Computed values

- TiMg2 intermetallic in P6/mmm: r2SCAN volume 20.1 Å³/atom
- Be3RuTi4 intermetallic in Im-3m: PBEsol volume 13.0 Å³/atom
- Ti6Nb3NiPd2 in Cmmm: PBEsol volume 15.6 Å³/atom
- Hf5ZrO3 (hafnium zirconium oxide) in P31m: PET-OMat-S (machine-learned potential) volume 15.6 Å³/atom
- GeBiTe3 in R-3, +3% uniaxial strain parallel to [1-100]: rVV10 volume 35.0 Å³/atom
- cubic Laves phase TaCo2: SevenNet-0 (machine-learned potential) volume 12.7 Å³/atom; vs experiment: volume 12.59 Å³/atom (diffraction)
- BaAg5 intermetallic in F-43m: MACE-MPA-0 (machine-learned potential) volume 23.0 Å³/atom; vs experiment: BaAg5 (P6/mmm): volume 22.42 Å³/atom (diffraction)
- PtAuAgZn in P4mm: HSE06 volume 16.0 Å³/atom
- Ag3AuO2 (silver gold oxide) in R-3m: HSE06 volume 18.3 Å³/atom
- CdHgSe2 in P4/mmm: HSE03 volume 23.3 Å³/atom
- Mg2BeSTe2 in Imm2: r2SCAN volume 26.1 Å³/atom
- Mn2FeCoNi8 in Fmmm: PBEsol (remark: not the ground state) volume 10.5 Å³/atom
- orthorhombic WO3 in Pbcn, +0.5% uniaxial strain parallel to [100]: PBEsol volume 13.7 Å³/atom; vs experiment: unstrained WO3 (P21/c): volume 13.22 Å³/atom (diffraction)
- Al4P2AsSb in I-42m: PBEsol volume 23.0 Å³/atom
- Rb2PdF5 (rubidium palladium fluoride) in P4/mmm, P = 5 GPa: r2SCAN volume 16.5 Å³/atom
- B2PAs in P-4m2, P = 8 GPa: AM05 volume 12.0 Å³/atom
- Cd4ZnS4Se in R3m, +3.6% equibiaxial strain in (0001): r2SCAN volume 25.9 Å³/atom
- Cd3Se2Te in I-4m2: PBEsol volume 30.0 Å³/atom
- BaNiF6 (barium nickel fluoride) in R-3m: LDA volume 12.5 Å³/atom
- antiperovskite Sr3NSb in Pm-3m, -3% equibiaxial strain in (001): r2SCAN volume 26.7 Å³/atom
- Rh7Al intermetallic in Fm-3m: PBEsol volume 13.5 Å³/atom
- Ta3Ru intermetallic in P4/mmm: r2SCAN volume 16.8 Å³/atom
- MgCd4S2Se3 in Imm2, -1.5% equibiaxial strain in (001): r2SCAN volume 26.6 Å³/atom
- GaAlB2N4 in Pm: PBEsol volume 8.2 Å³/atom
- HgZn7Te8 in P3m1: Stillinger-Weber (force field) volume 29.0 Å³/atom
- FeIr2Mg3 intermetallic in P4/mmm: HSE06 (remark: not the ground state) volume 15.3 Å³/atom
- LaPdIn2Si (lanthanum palladium indium silicide) in Imm2: r2SCAN+SOC volume 22.2 Å³/atom
- Ge3Si in P-4m2: GFN1-xTB (tight binding) volume 23.7 Å³/atom
- MgCd3S3Se in P3m1, +2.4% equibiaxial strain in (0001): AM05 volume 26.0 Å³/atom
- GdAsO4 in I41/amd: PBEsol volume 13.5 Å³/atom
- calcite-type InBO3: MS1 volume 10.7 Å³/atom; vs experiment: volume 10.36 Å³/atom (296 K, diffraction)
- Sn4O5 (tin oxide) in I4/m: MACE-MPA-0 (machine-learned potential) volume 16.7 Å³/atom